Crystal  Symmetry  Theory  Mean atomic volume [Å³ per atom]  observed
BaCuPb  #194  r²SCAN  31.3  -
AgMoO₃  #221  GGA-PBEsol  11.6  -
stannite Cu2CdSiTe4  I-42m  r²SCAN  28.0  -
In2S3  P-3m1  optB86b-vdW  24.4  In2S3 (R-3c): volume = 21.83 Å³/atom (diffraction)